{"compound": "zinc blende magnesium selenide", "system": "under 0.5 GPa pressure", "observed": "MgSe (zincblende, F-43m) at ambient pressure: band gap 4.0 eV", "method": "HLE16", "theoretical smallest direct gap [eV]": 4.046}
{"compound": "Al4GaP4As", "space_group": "Imm2", "method": "HSE12s", "theoretical smallest direct gap [eV]": 2.292}
{"compound": "NaLiS", "space_group": "F-43m", "method": "PBEsol0", "theoretical smallest direct gap [eV]": 4.768}
{"compound": "CsYCdI6", "space_group": "P312", "method": "HSE06", "theoretical smallest direct gap [eV]": 3.467}
{"compound": "K4Na2PAs", "space_group": "P-6m2", "method": "HSE06", "theoretical smallest direct gap [eV]": 0.820}
{"compound": "iridarsenite (IrAs2)", "space_group": "P21/c", "method": "HSEsol", "theoretical smallest direct gap [eV]": 1.536}
{"compound": "cadmium germanium diarsenide", "space_group": "I-42d", "system": "with the lattice vectors of ZnGeAs2", "observed": "unstrained CdGeAs2 (I-42d): band gap 0.53 eV", "method": "r²SCAN", "theoretical smallest direct gap [eV]": 0.866}
{"compound": "beryllium monoxide", "space_group": "P42/mnm", "observed": "BeO (wurtzite, P63mc): band gap 10.63 eV (77 K, direct)", "method": "r²SCAN0", "theoretical smallest direct gap [eV]": 10.38}
{"compound": "Ga5AlP2As4", "space_group": "R3", "method": "DD-r²SCANH", "theoretical smallest direct gap [eV]": 1.786}
{"compound": "Rb2PbCd2Se4", "space_group": "C2/m", "method": "HSE06", "theoretical smallest direct gap [eV]": 2.507}
{"compound": "molybdenum dinitride", "space_group": "P63/mmc", "system": "under 2.5 GPa pressure", "method": "r²SCAN", "theoretical smallest direct gap [eV]": 1.332}
{"compound": "ordered Cd0.875Zn0.125S", "space_group": "P3m1", "system": "with the lattice vectors of Cd7ZnSe8", "method": "DD-RSH-CAM", "theoretical smallest direct gap [eV]": 2.328}
{"compound": "Au2GaAlSe4", "space_group": "I-42m", "method": "HSE06", "theoretical smallest direct gap [eV]": 0.391, "harmonic mean of the directional hole effective masses [m₀]": 0.135}
{"compound": "Ga4N3P", "space_group": "Cm", "method": "HSE06", "theoretical smallest direct gap [eV]": 0.528}
{"compound": "Zn3Se2Te", "space_group": "P3m1", "method": "r²SCAN0", "theoretical smallest direct gap [eV]": 2.482}
{"compound": "CdPSeS2", "space_group": "C2/m", "method": "r²SCAN+D3(BJ)", "theoretical smallest direct gap [eV]": 2.533}
{"compound": "Al2NP", "space_group": "Pmn21", "system": "at 6 GPa", "method": "LDA", "remark": "doubtful: the gap is so narrow that the bands may be crossed or inverted", "theoretical smallest direct gap [eV]": 0.232}
{"compound": "caesium tellurate", "space_group": "I4/mmm", "system": "with the lattice vectors of Rb2TeO4", "method": "HSE06", "theoretical smallest direct gap [eV]": 3.773}
{"compound": "MgCdZn3S5", "space_group": "R3m", "system": "+2% biaxial (0001) strain at constant perpendicular cell length", "method": "HSE06", "theoretical smallest direct gap [eV]": 2.812}
{"compound": "vacancy-ordered double perovskite rubidium hexachlorostannate(IV)", "space_group": "Fm-3m", "system": "+1% [001] uniaxial strain", "observed": "unstrained Rb2SnCl6 (Fm-3m): optical gap 4.42 eV (powder, diffuse reflectance)", "method": "evGW0@r²SCAN", "theoretical smallest direct gap [eV]": 5.750}
{"compound": "zinc germanium dinitride", "space_group": "R3m", "observed": "ZnGeN2 (Pna21): band gap 3.2 eV (powder, diffuse reflectance at room temperature)", "method": "HSE06+D3(BJ)", "theoretical smallest direct gap [eV]": 0.568}
{"compound": "Al4PAsSb2", "space_group": "Amm2", "system": "with the lattice vectors of Ga4PAsSb2", "method": "r²SCANh", "theoretical smallest direct gap [eV]": 1.447}
{"compound": "lanthanum indium oxide", "space_group": "P63/mmc", "method": "r²SCAN+rVV10", "theoretical smallest direct gap [eV]": 2.949}
{"compound": "NaZn2AlTe4", "space_group": "I-42m", "method": "mBJ", "theoretical smallest direct gap [eV]": 2.277}